DFT results

* hexagonal Pd6Ge2Si (P-62m), biaxial ε_∥ = +2.4%, (0001) plane: PBE volume 15.1 Å3/atom
* orthorhombic SmLaRh2Cu2 (Imm2): PBEsol heat of formation -0.45 eV per atom
* orthorhombic SiO2 (C2221): r2SCAN volume 14.9 Å3/atom [expt.: volume 15.08 Å³/atom (diffraction)]
* monoclinic Pt2Ni2GeSi3 (Pm): PBE unit cell dimension a 5.388 angstrom, cell length b 3.532 angstrom, c-axis lattice parameter 5.980 angstrom, ρ_calc 9.696 g/cm^3, average nearest-neighbor distance 2.371 angstrom, β angle of the conventional unit cell 90.24 degrees
* rhombohedral Mg2Cu3Zn (R-3m): MACE-MPA-0 (machine-learned potential) heat of formation -0.18 eV per atom
* LaBiTi2O6 (R32), at 7.5 GPa: CHGNet 0.3.0 (machine-learned potential) volume 11.9 Å3/atom
* CdCu5O6 (P3m1): PBE density of states N(E) averaged over approximately E_F ± 0.4 eV 0.981 states/eV per atom, spin polarization P close to the Fermi level -15.70 %, max. atomic spin moment m_s 0.371 Bohr magnetons
* B1 ZrN, biaxial ε_∥ = +1%, (001) plane: PET-MAD-S 1.6 (machine-learned potential) strain energy 3.919 meV atom⁻¹, average in-plane normal stress (+ tensile, − compressive) 4.989 GPa
* rhombohedral Sb8Te9 (R-3m), -1% [11-20] uniaxial strain: PBE+D3(BJ) volume 31.2 Å3/atom [expt.: unstrained Sb8Te9 (R-3m): volume 31.85 Å³/atom (293 K, diffraction)]
* rocksalt KCl: GW (G0W0 from PBE) calculated E_gap 8.18 eV [expt.: band gap 8.5 eV]
* hexagonal MoSeTe (P-6m2): LDA (remark: without LO-TO splitting) maximum zone-center phonon frequency (no LO-TO splitting) 336 cm⁻¹
* orthorhombic TiCrN2 (Imma): PET-OMat-S (machine-learned potential) volume 9.2 Å3/atom
* trigonal Au3CdSn (P3m1): SevenNet-0 (machine-learned potential) elastic stiffness coefficient c11 72.23 GPa, elastic stiffness coefficient c12 77.24 GPa, elastic stiffness coefficient c13 56.14 GPa, elastic stiffness coefficient c33 91.37 GPa, elastic stiffness coefficient c44 0.38 GPa
* B20 CoSi (P213): PBE (remark: without LO-TO splitting) maximum zone-center phonon frequency (no LO-TO splitting) 423 cm⁻¹ [expt.: highest zone-centre phonon 420 cm⁻¹ (single crystal, infrared reflectivity)]
* hexagonal LaPtBi (P-6m2), under 2 GPa: r2SCAN density of states N(E) averaged over approximately E_F ± 0.2 eV 0.425 states/eV per atom, average Fermi velocity 3.845 10⁵ m/s
* orthorhombic Ni3Cu3Sn2 (Pmm2), biaxial ε_∥ = +0.5%, (001) plane: PBE longest Cu bond length in the first coordination shell 2.868 angstrom
* orthorhombic Pb2ZnF6 (Immm): LDA hole effective mass m_h* harmonically averaged over directions 2.748 m_e
* tetragonal Zn2Mn3O5 (I4/mmm), constrained to the Cd2Mn3O5 lattice: PBEsol average nearest-neighbor distance 2.217 angstrom, average Zn-site bond length (6 nearest neighbors) 2.266 angstrom
* Ta4N (Pm-3m): PBEsol bulk modulus K 257 GPa
* tetragonal Ag2ZnSnS4 (I-4): r2SCAN G_H 17.05 GPa, polycrystalline Young's modulus (Hill) 46.82 GPa, energy difference ΔE with respect to the Pmn21 phase -11.21 meV atom⁻¹, ν (Hill average) 0.373, polycrystalline P-wave velocity 4.206 km s⁻¹
* GaB5N3As3 (P-6m2), on the lattice of GaB5N3P3: LDA calculated E_gap 0.33 eV
* tetragonal SnTa2CGe2 (I-4m2): AM05 (remark: doubtful: it includes the strain energy of another functional's geometry) heat of formation 0.34 eV per atom
* W2S3Se, ultrathin sheet, +1.5% uniaxial strain along the shortest lattice vector: GFN1-xTB (tight binding) electron band mass 0.40 m_e
* orthorhombic GaSc3N4 (Pmm2): HSE06 calculated E_gap 2.23 eV
* tetragonal SnSi4C5 (I-4m2): MACE-MPA-0 (machine-learned potential) G_H 122.8 GPa, polycrystalline Young's modulus (Hill) 304.5 GPa, elastic stiffness coefficient c11 404.9 GPa, elastic stiffness coefficient c12 29.43 GPa, elastic stiffness coefficient c13 145.4 GPa, elastic stiffness coefficient c33 307.0 GPa
* LaSi2NbO8 (I-4m2): MACE-MPA-0+D3(BJ) (machine-learned potential) G_H 59.29 GPa, polycrystalline Young's modulus (Hill) 159.8 GPa, elastic stiffness coefficient c11 300.8 GPa, elastic stiffness coefficient c12 50.13 GPa, elastic stiffness coefficient c13 127.9 GPa, elastic stiffness coefficient c33 421.8 GPa
* orthorhombic Ta8C3N5 (Pmm2), Pmm2 chemical order, 46% hetero-pairs: LDA density of states N(E) averaged over approximately E_F ± 0.4 eV 0.364 states/eV per atom
* rhombohedral KO3Cl (R3m), constrained to the KO3Br lattice: GW (G0W0 from PBE) calculated E_gap 8.38 eV [expt.: unstrained KO3Cl (P21/m): band gap 8.0 eV (reflection and photoemission yield spectra)]
* hexagonal CuGaO2 (P-6m2): PBEsol heat of formation -0.97 eV per atom
* orthorhombic PtAgCuAl (Pmmm), under 9 GPa: PBEsol unit cell dimension a 3.518 angstrom, cell length b 3.825 angstrom, c-axis lattice parameter 4.020 angstrom, ρ_calc 12.08 g/cm^3, average nearest-neighbor distance 2.599 angstrom, shortest bond length from Cu to its first coordination sphere 2.599 angstrom
* monoclinic Hf4SSe7 (Cm), ε_biax = +2.4% in the (100) plane, all other strains zero: LAK calculated E_gap 0.93 eV
* H4NF-I, [1-100], [0001] shear strain component = +4.5%: PBE calculated E_gap 5.95 eV